Calculated properties

According to r2SCAN meta-GGA, Sr2LaTaO6 (C2/m) has a volume of 15 Å³ per atom.
According to HSE03, PdCu2Li2 (R-3m) (in the unit cell of PdCu2Zn2) has a calculated band gap of 0.0 eV.
According to SevenNet-l3i5 (machine-learned potential), Zn2SnHfO6 (R3) has an elastic constant C44 of 65.77 GPa, a Poisson's ratio (Hill average) of 0.313, a longitudinal speed of sound in a polycrystal of 5.904 km/s, a transverse speed of sound in a polycrystal of 3.079 km/s and an elastic Debye temperature of 450.2 K.
At the rigid-ion Morse (force field) level, scheelite-type ZrGeO4 shows a volume of 11 Å³ per atom. Measurements on ZrGeO4 (I41/a) find a volume of 10.41 Å³/atom (diffraction).
At the evGW0@r²SCAN level, NaPbLaBr6 (P3) shows a calculated smallest direct gap of 5.742 eV.
At the r2SCAN meta-GGA level, In2SnO (P63/mmc) shows a volume of 21 Å³ per atom.
According to rSCAN, Ba2LaTaO6 (R-3) has a calculated smallest direct gap of 4.290 eV.
According to r2SCAN meta-GGA, Ru6CoRh (Pm-3) has a formation energy of 0.4 eV per atom.
At the r²SCAN+rVV10 level, Cu2Cr3TaS8 (R-3m) (remark: not the ground state) shows a formation energy of -1.0 eV per atom.
According to DFT (PBEsol), Pb3C (Cmme) has a density of states within about 0.2 eV of the Fermi level of 0.421 states/eV per atom.
At the DFT (PBEsol) level, NaPuCO5 (P63/mmc) (biaxial ε∥ = +3.6%, (11-20) plane) shows a volume of 13 Å³ per atom.
At the r2SCAN meta-GGA level, Li2MnZrSe4 (P2/m) (moments aligned ferromagnetically) shows a formation energy of -1.4 eV per atom.